We ran r2SCAN+rVV10 on scheelite-type NaBiMo$_2$O$_8$ (I$\bar{4}$) and found that its density ρ is 5.89 g/cm^3, its E$_{hull}$ (compound itself excluded from the hull) is -39 meV per atom and its atomisation energy per atom is 5.29 eV atom⁻¹. Experimentally, it has a density of 5.713 g/cm³ (scheelite-type, single crystal, calculated from X-ray cell).

When Ca$_5$In$_2$O$_6$ (R$\bar{3}$m) is calculated with r²SCAN, the density ρ is 4.36 g/cm^3, the E$_{hull}$ (compound itself excluded from the hull) is 72 meV per atom and the atomisation energy per atom is 5.13 eV atom⁻¹.

When Fe$_7$Rh$_6$ (R$\bar{3}$) is calculated with r²SCAN, the density ρ is 9.71 g/cm^3, the E$_{hull}$ (compound itself excluded from the hull) is 178 meV per atom, the atomisation energy per atom is 5.07 eV atom⁻¹ and the total density of states (TDOS) at E$_F$ is 0.91 per eV per atom.

We ran r²SCAN on Ti$_2$NbSi$_6$ (P6$_2$22) and found that its weighted surface energy of the Wulff shape is 1.96 J/m^2, its largest {hkl} Wulff area fraction is 45 %, its flatness of the crystal's equilibrium form is 1, its crystal elongation from the Wulff construction is 1.11, its sphericity of the equilibrium crystal shape is 0.96 and its 5 nm particle formation energy is -0.314 eV atom⁻¹.

We ran r²SCAN on a (10$\bar{1}$1) slab of Sr$_6$RhCu$_5$As$_6$ (P$\bar{6}$2m) and found that its surface energy γ is 0.94 J/m^2.

When CuTaO$_3$ (C2/m) is calculated with r²SCAN, the calculated E$_{gap}$ is 1.79 eV. As measured, CuTaO3 (R-3c) has a band gap of 2.23 eV (powder, diffuse reflectance).

When B1 YTe is calculated with r²SCAN, the V/N is 29.3 Å3/atom. When it is measured, the volume is 28.57 Å³/atom (diffraction).

We ran r²SCAN on a (11$\bar{2}$0) slab of ZrRu$_3$Al$_2$ (P$\bar{3}$m1) (remark: on (11−20), with the saddle 0.31 eV below the gas) and found that its dissociative adsorption barrier of gas-phase N$_2$ (r2SCAN) is 0.00 eV.

We ran r²SCAN on Na$_2$Sr$_3$(O$_2$)$_4$ (C2/c) and found that its self-trapping energy of the hole polaron is 1.29 eV and its energy of the self-trapped hole level above the valence band maximum is 2.85 eV.

When a Be substitutional on Al in ordered Ga$_{0.2}$Al$_{0.8}$P (Cmc2$_1$) is calculated with a hydrogen-like model (on r2SCAN's band mass) (remark: a hydrogen-like estimate), the dopant acceptor ionisation energy from the valence-band edge is 0.11 eV and the depth of the deepest CTL from the closest band edge is 0.11 eV.

When GdCuO3 (R-3c) is calculated with r²SCAN, the ΔH$_f$ is -2.20 eV atom⁻¹.

When a (0001) slab of In$_2$Zr$_6$As$_3$S$_6$ (P6$_3$/m) is calculated with r²SCAN, the surface energy γ is 0.07 J/m^2.

When Cs$_2$CaGeO$_4$ (I$\bar{4}$) is calculated with r²SCAN, the density ρ is 4.48 g/cm^3, the E$_{hull}$ (compound itself excluded from the hull) is 11 meV per atom and the atomisation energy per atom is 4.55 eV atom⁻¹.

We ran r²SCAN on Ta$_4$BSe$_8$ (R3m) (remark: the magnetic order is undecided) and found that its magnetic moment is 0.07 Bohr magnetons per atom.

When GaAl$_2$Se$_3$ (P$\bar{3}$c1) is calculated with r2SCAN+D4, the modulus of elasticity in shear is 17 GPa and the E-modulus is 43 GPa.

We ran r²SCAN on NaSr$_4$SnSe$_4$ (P$\bar{4}$) and found that its V/N is 30.9 Å3/atom.